First-principles data

Task: estimate the HSE result for Cd4O14Te4 (P-1).
Answer: V/N 13.6 Å^3/atom
Experiment gives it a volume of 13.46 Å³/atom (diffraction).